In experiments on GeS2 (amorphous), the optical gap is 3.07 eV. When GeS2 (space group P3221) is calculated with DFT-PBEsol, the calculated Eg is 1.7 eV. We ran r2SCAN+rVV10 on ordered TiCoSb0.5As0.5 (space group P-4m2) and found that its calculated Eg is 1.3 eV. When Na3LiH4 (space group Pm-3m) is calculated with GW (G₀W₀@PBE), the calculated Eg is 5.7 eV. We ran HSE06@PBE on a nanosheet of ordered InSe0.5S0.5 (space group P3m1) (2L) and found that its calculated Eg is 1.8 eV. We ran DFT (LDA) on Hf3TiC4 (space group R-3m) and found that its calculated Eg is 0.0 eV. In experiments on NbOI2 (C2), the optical gap is 1.74 eV (nanostructure, 100 nm, optical absorption). When a nanosheet of NbOI2 (space group C2) (1 ML) is calculated with r2SCAN+D3(BJ), the calculated Eg is 1.2 eV. We ran LAK on VSn3O8 (space group Immm) and found that its calculated Eg is 1.1 eV. When bulk CdCl2 (R-3m) is measured, the band gap is 6.4 eV (single crystal, near-normal-incidence reflectance). We ran HSE06@PBE on a nanosheet of CdCl2 (space group R-3m) (1 ML) and found that its calculated Eg is 5.3 eV.